1. PdP2 in C2/c, +1.5% biaxial strain in the (001) plane: r2SCAN meta-GGA CBM effective mass 0.25 m_0
2. orthorhombic S5 Se1 Sn6 in Amm2, No. 38, under an applied pressure of 1 GPa: DFT (PBEsol) maximum distance from Se to its first-shell neighbors 2.933 Å, volumetric strain -2.216 %
3. orthorhombic Ga1 Hg1 In1 Te4 in Aem2, No. 39: PBE0@PBE calculated band gap 1.62 eV
4. hexagonal Nb1 S4 W1 in P-6m2, No. 187: PBEsol+SOC N(E) within ~0.2 eV of E$_F$ 0.446 states/eV per atom
5. calcite-type AlBO$_3$: PET-OMat-S (machine-learned potential) stiffness matrix element C44 93.10 GPa, ν (Hill average) 0.240, longitudinal sound speed in the polycrystalline material 10.24 km/s, isotropic aggregate V$_S$ 5.993 km/s, θ$_D$ from the mean sound velocity 983.5 K
6. 2H-WSe$_2$, uniaxial [0001] strain of -3.6%: optB88-vdW E$_{strain}$ 4.836 meV atom⁻¹, uniaxial stress σ (positive in tension) -2.172 GPa
7. orthorhombic Ge1 O6 Si2 in C222, No. 21, lattice fixed to that of SnSi$_2$O$_6$: DFT (PBEsol) (remark: doubtful) m$_h$* (harmonic average over directions) 3.073 m_0
8. ScInGa2O6 in R3, +2.4% biaxial strain in the (0001) plane: DFT (PBEsol) unit cell dimension a 5.346 Å, c-axis length 13.50 Å, calculated density 5.893 g/cm3, avg. NN distance r$_{NN}$ 1.993 Å, minimum first-shell distance around Sc 2.096 Å, maximum distance from Sc to its first-shell neighbors 2.186 Å
9. ZrWMo2Se2Te6 in Pm, at 8 GPa: rev-vdW-DF2 mean atomic volume 21.9 Å³/atom
10. orthorhombic Ga2 In6 S1 Te7 in Amm2, No. 38, uniaxial [100] strain of +1%: DFT (PBEsol) E$_{strain}$ 0.542 meV atom⁻¹, uniaxial stress σ (positive in tension) 0.586 GPa
11. tetragonal Ag1 La2 Pb1 in P4/mmm, No. 123, under an applied pressure of 6 GPa: DFT (PBE) average Fermi velocity 3.675 10⁵ m/s
12. orthorhombic Fe6 Ge4 Si2 Tm1 in Cmcm, No. 63: DFT (PBE) ΔH$_f$ -0.31 eV atom⁻¹
13. tetragonal Hf3 O8 Zr1 in P-42m, No. 111, uniaxial [001] strain of -1%: r2SCAN meta-GGA (remark: doubtful: two programs disagree under PBEsol) m$_h$* (harmonic average over directions) 1.697 m_0
14. CuAu-ordered Ga$_2$SbAs in P-4m2, No. 115, biaxially strained by -0.5% in the (001) plane: DFT (PBE) (remark: without LO-TO splitting) highest Γ-point phonon frequency 227 cm-1
15. trigonal S3 Se1 Ti2 in P3m1, No. 156: PBE+D3(BJ) mean atomic volume 19.0 Å³/atom
16. tetragonal Fe3 Mn1 Si4 Y4 in P-4m2, No. 115: PET-OMat-S (machine-learned potential) ΔH$_f$ -0.63 eV atom⁻¹
17. D03-ordered Fe$_3$Al, under an applied pressure of 2.5 GPa: DFT (PBEsol) average Fermi velocity 2.356 10⁵ m/s, highest spin moment of any atom 2.286 μB [experiment: Fe3Al (Fm-3m) at ambient pressure: ordered moment 1.5 μB (for Fe)]
18. trigonal C1 Ge2 Si2 Ta1 in P3m1, No. 156: DFT (PBEsol) (remark: doubtful: the cell's symmetry or starting geometry may have kept it from a lower structure) unit cell dimension a 3.080 Å, c-axis length 11.23 Å, calculated density 7.096 g/cm3, avg. NN distance r$_{NN}$ 2.187 Å, minimum first-shell distance around Ge 2.396 Å, maximum distance from Ge to its first-shell neighbors 2.684 Å
19. WGe2O6 in C222: DFT (PBEsol) N(E) within ~0.2 eV of E$_F$ 0.192 states/eV per atom
20. triclinic Cu1 F8 Na4 Pd1 in P-1, No. 2, biaxially strained by -1.6% in the (100) plane: HSE06 hybrid DFT calculated band gap 3.58 eV
21. tetragonal As2 Co1 Li2 Mn1 in P-4m2, No. 115, biaxially strained by +2.4% in the (001) plane: DFT (PBE) (remark: doubtful) unit cell dimension a 3.908 Å, c-axis length 6.155 Å, calculated density 4.904 g/cm3, avg. NN distance r$_{NN}$ 2.505 Å, minimum first-shell distance around Co 2.417 Å, maximum distance from Co to its first-shell neighbors 2.834 Å
22. Ge1 Se1, ultrathin sheet, in-plane uniaxial ε = -1.6%, ⊥ shortest lattice translation: DFT (PBE) m$_h$* (harmonic average over directions) 0.280 m_0, E$_{strain}$ 1.525 meV atom⁻¹, uniaxial stress (tension positive) -0.535 N/m
23. trigonal Te: PET-OMat-S (machine-learned potential) mean atomic volume 35.2 Å³/atom [experiment: volume 33.77 Å³/atom (diffraction)]
24. tetragonal Fe1 Ni2 Pt1 in P4mm, No. 99: WC (remark: doubtful: it includes the strain energy of another functional's geometry) ΔH$_f$ -0.05 eV atom⁻¹